Computed values

PBE0@PBE gives In2GaAlP4 (P3m1, trigonal) a calculated E_g^dir of 2.091 eV.
PBE+U gives AgNiZr2F11 (C2/m, monoclinic) a largest local magnetic moment (spin contribution) of 1.860 μ_B.
PBE+D3(BJ) gives Mo4SSe7 (Pm, monoclinic) (-1.2% uniaxial strain parallel to [100]) an average volume per atom of 19 Å³/atom.
When unstrained Ta2O5 (Pmmm) is measured, the volume is 12.73 Å³/atom (diffraction). PET-OMAD-S (machine-learned potential) predicts that Ta2O5 (ditantalum pentoxide) (Cmmm, orthorhombic) (+1.6% biaxial strain parallel to (001)) has an average volume per atom of 14 Å³/atom.
SevenNet-l3i5+D3(BJ) (machine-learned potential) gives tetradymite-type Sb2SeTe2 (R-3m, rhombohedral) (biaxially strained by +2% in the (0001) plane, cell otherwise fixed) a total energy per atom referenced to zero strain of 6.563 meV atom⁻¹ and a mean biaxial stress (tension positive) of 1.690 GPa.
GGA-PBEsol predicts that AlGaO3 (R-3, rhombohedral) (-1.5% biaxial strain parallel to (0001)) has a lattice parameter a of 4.813 Å, a cell length c of 13.39 Å, a crystallographic density D_x of 5.368 g/cm3, a mean NN distance of 1.867 Å, a minimum first-shell coordination distance d_min of Al of 1.859 Å and a longest Al–neighbour distance in the first coordination sphere of 1.947 Å.
rev-vdW-DF2 gives CoPSe3 (R-3, rhombohedral) a lattice parameter a of 6.241 Å, a cell length c of 17.64 Å, a crystallographic density D_x of 5.473 g/cm3 and a mean NN distance of 2.359 Å.
RPBE predicts that TaWO4 (I41md, tetragonal) has a DOS within ~0.4 eV of E_F of 0.315 states/eV per atom.
r²SCAN predicts that CuO (P42/mmc) has a DOS within ~0.2 eV of E_F of 0.554 states/eV per atom and an avg. Fermi velocity v_F of 2.953 10⁵ m/s.
r²SCAN gives Al4NPAs2 (Cm, monoclinic) a conduction-band effective mass of 0.23 mₑ.
GGA-PBEsol predicts that defect chalcopyrite ZnGa2Se4 (I-4) (+2% biaxial strain in the (001) plane) has an average volume per atom of 24 Å³/atom.
PET-OMAD-S (machine-learned potential) predicts that SnGe4SSe4 (C2/m, monoclinic) has a formation energy from the elements of -0.3 eV per atom.
r²SCANh predicts that Rb2SrPbBr6 (P21/c, monoclinic) has a calculated E_g^dir of 3.574 eV.
In experiments on BAs (F-43m), the band gap is 1.8 eV (approximate value). GW (G0W0@PBE) gives wurtzite boron monoarsenide a calculated band-gap energy of 1.7 eV.
GGA-PBE predicts that LaY5O9 (Cm, monoclinic) (+0.8% biaxial strain parallel to (001)) has a calculated band-gap energy of 3.9 eV.
SevenNet-0 (machine-learned potential) predicts that W2MoCrN4 (P3m1, trigonal) (+1% biaxial strain parallel to (10-10)) has an average volume per atom of 10 Å³/atom.
SevenNet-l3i5 (machine-learned potential) gives BaSrHf2O6 (P4/mmm, tetragonal) an average volume per atom of 15 Å³/atom.
MACE-MPA-0+D3(BJ) (machine-learned potential) predicts that K2NaNb3Se9 (P3m1, trigonal) has an average volume per atom of 26 Å³/atom.
r²SCAN+D3(BJ) predicts that WMoS3Se (P3m1, trigonal) has a conduction-band effective mass of 0.58 mₑ.
PET-OMat-S (machine-learned potential) gives Mg5S3Se2 (R3m, rhombohedral) a Voigt–Reuss–Hill shear modulus of 17.25 GPa, a VRH Young's modulus of 46.40 GPa, a single-crystal elastic constant C11 of 77.55 GPa, a single-crystal elastic constant C12 of 38.00 GPa, a single-crystal elastic constant C13 of 33.05 GPa and a single-crystal elastic constant C33 of 85.00 GPa.
GFN1-xTB (tight binding) predicts that Ga2AlPAs2 (Pm) has a Voigt–Reuss–Hill shear modulus of 30.43 GPa and a VRH Young's modulus of 77.55 GPa.
When Mg0.5Zn0.5O (alloy) is measured, the band gap is 4.5 eV (film). GW (G0W0@PBEsol) gives MgZnO2 (P3m1, trigonal) a calculated band-gap energy of 3.6 eV.
SevenNet-0+D3(BJ) (machine-learned potential) gives Pb3ZrTi2O9 (Pmm2, orthorhombic) (+2% biaxial strain parallel to (001)) an average volume per atom of 14 Å³/atom.
Experiment gives AgTaO3 (R3c) a volume of 12.10 Å³/atom (diffraction). CHGNet 0.3.0 (machine-learned potential) predicts that cubic silver tantalate has an average volume per atom of 13 Å³/atom.
PET-OMat-S (machine-learned potential) gives WCrO6 (P6/mmm) a Voigt–Reuss–Hill shear modulus of 78.21 GPa, a VRH Young's modulus of 190.8 GPa, a single-crystal elastic constant C11 of 267.7 GPa, a single-crystal elastic constant C12 of 67.68 GPa, a single-crystal elastic constant C13 of 2.58 GPa and a single-crystal elastic constant C33 of 341.6 GPa.
PBE0 gives HfZrSe4 (Pmmn, orthorhombic) a calculated E_g^dir of 1.708 eV.
GGA-PBEsol gives Li2PdGa (F-43m) a calculated band-gap energy of 0.0 eV.
LDA predicts that a sheet of LiFeI4 has a work function φ of 5.7 eV.
GGA-PBE gives GaAl2InO6 (Cm, monoclinic) (+1% biaxial strain parallel to (001)) a lattice parameter a of 12.38 Å, a lattice parameter b of 3.085 Å, a cell length c of 6.017 Å, a crystallographic density D_x of 5.012 g/cm3, a mean NN distance of 1.894 Å and a minimum first-shell coordination distance d_min of Al of 1.794 Å.
r²SCAN gives BaSrZrHfO6 (F-43m, cubic) a conduction-band effective mass of 0.51 mₑ.
PET-MAD-S 1.6 (machine-learned potential) gives K6HgTe4 (P63mc, hexagonal) a bulk modulus K of 15 GPa.
revTPSS predicts that TiWCo4 (F-43m, cubic) (-3% uniaxial strain parallel to [110]) has a total magnetic moment per atom of 0.3 μB per atom.